Simulation summary

[HSE06+D3] MgGeO3 in P21/m, -3% uniaxial strain along [010]: calculated Eg (direct) = 5.532 eV, hole eff. mass (directional harmonic avg.) = 2.908 m₀, energy relative to the unstrained structure = 11.28 meV per atom, axial stress under uniaxial loading (tensile positive) = -9.780 GPa; vs measured: unstrained MgGeO3 (Pbca): optical gap = 5.68 eV (polycrystal, 295 K, diffuse reflectance)
[HSE06] PbMgSnS3 in P3m1: calculated Eg (direct) = 0.879 eV